Computed values

Formula; Space group; System; Theory; Remark; Result; experimental value
AgCNO; Cmcm, no. 63; -; HSE06+D3; doubtful: it relaxed to a cell whose proportions differ from the given one's by over 8%; "computed largest eigenvalue gap in the neighborhood of the Fermi level 3.592 eV; computed gap between the highest occupied and lowest unoccupied levels 3.592 eV"; optical gap 4.0 eV (optical)
CaV2O5; Pmmn; -; HSE06; not the ground state; "computed largest eigenvalue gap in the neighborhood of the Fermi level 3.116 eV; computed gap between the highest occupied and lowest unoccupied levels 3.116 eV; highest spin moment of any atom 0.777 μB"; -
InGaAl4As6; P3m1; neutral As-on-Ga antisite, 48-atom cell; DD-RSH-CAM; -; "computed largest eigenvalue gap in the neighborhood of the Fermi level 0.625 eV; computed gap between the highest occupied and lowest unoccupied levels 0.625 eV; total spin moment m_s of the cell 0.000 μB; highest spin moment of any atom 0.000 μB"; -
Mo2Se3Te; P3m1; Zr substituting for Mo (next to 3 Se and 3 Te), 1 in 8; HSE06; doubtful: a hybrid seldom loses a moment, so this one has probably kept a false state from its start; "computed largest eigenvalue gap in the neighborhood of the Fermi level 0.553 eV; computed gap between the highest occupied and lowest unoccupied levels 0.000 eV; total spin moment m_s of the cell 0.000 μB; highest spin moment of any atom 0.000 μB"; Mo2Se3Te (alloy, P63/mmc): optical gap 1.42 eV (1 layer, photoluminescence peak)
2H-MoS2; P63/mmc, no. 194; Pt substituting for Mo, site fraction 1/8; rVV10; -; "computed largest eigenvalue gap in the neighborhood of the Fermi level 0.262 eV; computed gap between the highest occupied and lowest unoccupied levels 0.262 eV"; -
hexagonal GaO3Y; P63cm, no. 185; Pb substituting for Ga, site fraction 1/6; PBEsol; doubtful: the moment doesn't fit the electron count, so bands are partly filled on this k-mesh; "computed largest eigenvalue gap in the neighborhood of the Fermi level 1.554 eV; computed gap between the highest occupied and lowest unoccupied levels 0.000 eV"; -
KO4Re; C2/c, no. 15; Sr substituting for K, site fraction 1/4; r2SCAN; doubtful; computed largest eigenvalue gap in the neighborhood of the Fermi level 3.863 eV; -
2H-CSi; -; -; MGGAC; -; "computed largest eigenvalue gap in the neighborhood of the Fermi level 3.046 eV; computed gap between the highest occupied and lowest unoccupied levels 3.046 eV"; band gap 3.2 eV (2H)
AcCl4K; P4/mmm, no. 123; neutral K on the Ac site, supercell size: 24 atoms; HSE06; -; "computed largest eigenvalue gap in the neighborhood of the Fermi level 6.007 eV; computed gap between the highest occupied and lowest unoccupied levels 0.000 eV"; -
Mg2SiO4; Cmc21; Ir substituting for Mg (4-fold site), 1 in 12; rev-vdW-DF2; doubtful; computed largest eigenvalue gap in the neighborhood of the Fermi level 1.479 eV; undoped Mg2SiO4 (forsterite, Pnma): band gap 8.4 eV (single crystal)
ZnMn2SnO6; R3; -; PBEsol; -; "computed largest eigenvalue gap in the neighborhood of the Fermi level 0.646 eV; computed gap between the highest occupied and lowest unoccupied levels 0.000 eV"; -
CaSn2Se3; C2/m; Cu substituting for Ca, 1 in 5; PBEsol; -; "computed largest eigenvalue gap in the neighborhood of the Fermi level 0.292 eV; computed gap between the highest occupied and lowest unoccupied levels 0.000 eV"; -
ferroelectric LiO3Ta; -; Be substituting for Li, site fraction 1/8; HSE06; doubtful: the k-mesh, or the interpolation on it, may be too coarse; "computed largest eigenvalue gap in the neighborhood of the Fermi level 4.746 eV; total spin moment m_s of the cell 1 μB; highest spin moment of any atom 0.159 μB"; undoped LiO3Ta (R3c): band gap 4.8 eV (powder, UV-vis diffuse reflectance)
CsVN2; Fd-3m; Ta substituting for V, 1 in 8; DSH; -; "computed largest eigenvalue gap in the neighborhood of the Fermi level 1.443 eV; computed gap between the highest occupied and lowest unoccupied levels 1.443 eV"; -
Al6As2P3Sb; Cm, no. 8; neutral As on the P site (site 2 of 3), supercell size: 72 atoms; DSH; -; "computed largest eigenvalue gap in the neighborhood of the Fermi level 1.716 eV; computed gap between the highest occupied and lowest unoccupied levels 1.716 eV"; -
Ag2AlBS4; I-4; Ga substituting for B, 1 in 5; SOGGA; -; "computed largest eigenvalue gap in the neighborhood of the Fermi level 1.949 eV; computed gap between the highest occupied and lowest unoccupied levels 1.949 eV"; -